| Compound | Space group | Case | Method | Remark | Calculated band gap [eV] | experimental value |
|---|---|---|---|---|---|---|
| Zn2Sn2As3Sb | C2 | -1.6% biaxial strain in the (001) plane | HSE06 | - | 0.5 | - |
| intermetallic ZrAuZn2 | Fm-3m | on the lattice of TiAuZn2 | rSCAN | - | 0.0 | - |
| tantalum niobium tungsten carbide (TaNbW2C2) | P3m1 | - | PBEsol | - | 0.0 | - |
| niobium ruthenium germanide (NbRuGe) | P-6m2 | - | HSE12s | - | 0.0 | - |
| 4H-SnS2 | P63mc | at 6 GPa | PBEsol+D3 | - | 0.6 | SnS2 (4-layer polytype, P63mc) at ambient pressure: band gap 2.22 eV (optical absorption) |
| tungsten molybdenum selenide (W3MoSe8) | P-6m2 | - | HSE06 | - | 1.4 | - |
| intermetallic TaW3 | P4/mmm | - | HISS | - | 0.0 | - |
| ZrSHCl | R3m | -1.2% uniaxial strain along [1-100] | HSE06+D3(BJ) | - | 3.0 | - |
| MgNiCuZn | F-43m | at 5 GPa | HSE06 | - | 0.0 | - |
| intermetallic AlYPd2 | P4/mmm | on the lattice of MgYPd2 | HSEsol | - | 0.0 | - |
| BeZn3Se3Te | R3m | - | GW (G₀W₀@r²SCAN) | - | 2.1 | - |
| ZrAgAu | I4mm | - | WC | - | 0.0 | - |
| intermetallic BaCaZn2Sn2 | P-3m1 | - | HSE06 | - | 0.0 | - |
| Cd2Sn2As2BiSb | C2 | - | r2SCAN | doubtful: the gap is so narrow that the bands may be crossed or inverted | 0.0 | - |
| Sr3Sc2O5Se | P4/mmm | - | LDA | - | 2.9 | - |
| intermetallic CoPt5 | P-62m | - | LDA | - | 0.0 | - |
| CoPt2NiSi2 | R3m | - | LDA | - | 0.0 | - |
| ScAl4P3Se3 | Pmm2 | - | HSE06 | - | 1.4 | - |
| M'-YTaO4 | - | - | LDA | - | 4.0 | optical gap 5.1 eV (at an unstated temperature, from absorption and luminescence, on a powder) |
| ZrTiSi2O8 | Immm | - | r2SCAN | - | 1.7 | - |
| intermetallic La2Rh3Au | R-3m | on the lattice of La2Rh3Ni | revTPSS | - | 0.0 | - |
| magnesium zinc oxide (Mg5ZnO6) | P-3m1 | +2.25% biaxial strain in the (0001) plane, other dimensions held | revM11 | - | 11.1 | - |
| K2CdBr2Cl2 | C2/m | - | DD-r²SCANH | - | 6.4 | - |
| BaSr2ZnSi2O8 | P-3m1 | - | HSE06 | - | 6.3 | - |